DFT results

[PBEsol, at 300 K with vibrations] tetragonal LaVO4 (I41/amd): atomic volume at room temperature with phonon contributions (PBEsol) = 15.02 Å³ per atom; vs observed: LaVO4 (P21/c): volume 13.90 Å³/atom (293 K, diffraction)
[PBEsol, at 300 K with vibrations] Th2Au2InAl (P-4m2): atomic volume at room temperature with phonon contributions (PBEsol) = 26.04 Å³ per atom
[PBEsol, at 300 K with vibrations] CaAlSiN3 (Cc, no. 9): atomic volume at room temperature with phonon contributions (PBEsol) = 11.80 Å³ per atom
[PBEsol, at 300 K with vibrations] CaMg9O10 (Pmmm, no. 47): atomic volume at room temperature with phonon contributions (PBEsol) = 9.99 Å³ per atom